{"compound": "SrInBi2", "space_group": "P4/mmm", "method": "r²SCAN", "shear modulus [GPa]": 16, "Young's modulus [GPa]": 42}
{"compound": "MgGaF5", "space_group": "C2221", "method": "r²SCAN", "shear modulus [GPa]": 48, "Young's modulus [GPa]": 123}
{"compound": "Sb2TeSe2", "space_group": "R-3m", "method": "r2SCAN+D3", "shear modulus [GPa]": 21, "Young's modulus [GPa]": 52}
{"compound": "Mn2ZnN", "space_group": "Cmcm", "method": "r²SCAN", "shear modulus [GPa]": 86, "Young's modulus [GPa]": 202}
{"compound": "Sc6Ir2O", "space_group": "P21/c", "method": "r²SCAN", "shear modulus [GPa]": 35, "Young's modulus [GPa]": 94}
{"compound": "ScZr2N3", "space_group": "Immm", "method": "r²SCAN", "shear modulus [GPa]": 173, "Young's modulus [GPa]": 421}
{"compound": "SrDy2O4", "space_group": "Pnma", "method": "r²SCAN", "shear modulus [GPa]": 69, "Young's modulus [GPa]": 175}
{"compound": "BiAlTeO6", "space_group": "P312", "method": "r2SCAN+rVV10", "shear modulus [GPa]": 78, "Young's modulus [GPa]": 201}
{"compound": "Zr2ZnN", "space_group": "Cmcm", "method": "r²SCAN", "shear modulus [GPa]": 93, "Young's modulus [GPa]": 232}
{"compound": "L10 CoPt", "space_group": "P4/mmm", "expt.": "CoPt (phase not stated): Young's modulus 196.13 GPa (tempered after quenching, partly ordered)", "method": "r²SCAN", "shear modulus [GPa]": 98, "Young's modulus [GPa]": 258}
{"compound": "Ag2BeSnS4", "space_group": "I-4", "method": "r2SCAN+rVV10", "shear modulus [GPa]": 18, "Young's modulus [GPa]": 50}
{"compound": "Y2Ni3Ir", "space_group": "R-3m", "method": "GGA-PBEsol", "shear modulus [GPa]": 57, "Young's modulus [GPa]": 153}
{"compound": "Fe6IrSi", "space_group": "P4/mmm", "method": "r²SCAN", "shear modulus [GPa]": 58, "Young's modulus [GPa]": 156}
{"compound": "Sr2LaTa3O11", "space_group": "Immm", "method": "r²SCAN", "shear modulus [GPa]": 73, "Young's modulus [GPa]": 185}
{"compound": "bixbyite gadolinium oxide", "expt.": "shear modulus 55 GPa (cubic, 293 K), Young's modulus 124 GPa (cubic)", "method": "r²SCAN", "shear modulus [GPa]": 59, "Young's modulus [GPa]": 155}
{"compound": "BaErCd4", "space_group": "P6/mmm", "method": "r²SCAN", "shear modulus [GPa]": 20, "Young's modulus [GPa]": 51}
{"compound": "Pd8InTe2", "space_group": "P4mm", "method": "r²SCAN", "shear modulus [GPa]": 28, "Young's modulus [GPa]": 78}
{"compound": "cubic barium zirconate", "space_group": "Pm-3m", "expt.": "shear modulus 103 GPa (cubic perovskite), Young's modulus 240.5 GPa (polycrystal, 96% dense, 298 K)", "method": "r²SCAN", "shear modulus [GPa]": 101, "Young's modulus [GPa]": 250}
{"compound": "Cu6Zn2Ge", "space_group": "P-1", "method": "GGA-PBEsol", "shear modulus [GPa]": 37, "Young's modulus [GPa]": 103}
{"compound": "Sr4Fe4O11", "space_group": "Cmmm", "method": "r²SCAN", "shear modulus [GPa]": 80, "Young's modulus [GPa]": 204}
{"compound": "YMg30NiO32", "space_group": "P4/mmm", "method": "r2SCAN+U", "shear modulus [GPa]": 117, "Young's modulus [GPa]": 284}
{"compound": "MgIn2SnAs4", "space_group": "I-42m", "method": "r2SCAN+rVV10", "shear modulus [GPa]": 26, "Young's modulus [GPa]": 69}
{"compound": "Ba3O2", "space_group": "I41md", "method": "r²SCAN", "shear modulus [GPa]": 7, "Young's modulus [GPa]": 19}
{"compound": "Sc4SiTe3", "space_group": "P2/c", "method": "r2SCAN+rVV10", "shear modulus [GPa]": 42, "Young's modulus [GPa]": 106}